Computed values

Compound, Symmetry, Theory, Mean atomic volume [Å³/atom], measured
AlRuMnNb, "F-43m, #216", MACE-MPA-0 (machine-learned potential), 14.4, -
Al2ZnSiN4, "I-42m, #121", HSE06, 10.3, -
InGeTe3, "P-31m, #162", rev-vdW-DF2, 31.9, -
AgCu3Pt8, "P-4m2, #115", PBEsol, 16.2, -
CuYSTe, "P21/c, #14", r²SCAN+rVV10, 21.4, -
Y3PSb2, "Fmmm, #69", PBEsol, 26.4, -
Sn2Zr2S7Se, "Pm, #6", rVV10, 24.0, -
In4HgP4S, "R3m, #160", PBEsol, 25.4, -
Co3Si2Ge, "P-3m1, #164", r2SCAN, 11.1, -
GaZnCuIr, "I-4m2, #119", MACE-MPA-0 (machine-learned potential), 13.7, -
CsBC2F8, "P21/m, #11", PET-MAD-S 1.6 (machine-learned potential), 14.9, volume 15.45 Å³/atom (diffraction)
LiIn5S4Se4, P-42m, PET-OMAD-S (machine-learned potential), 26.0, -
NiAlRh2Mo4, "P4/mmm, #123", PET-OMat-S (machine-learned potential), 14.5, -
AlZnFeMn, "Pmmm, #47", PBEsol, 12.4, -
Ba4SiGe, "R-3m, #166", PET-MAD-S 1.6 (machine-learned potential), 42.5, -
Hg3TeSe2, "Cmc21, #36", PBEsol, 30.8, -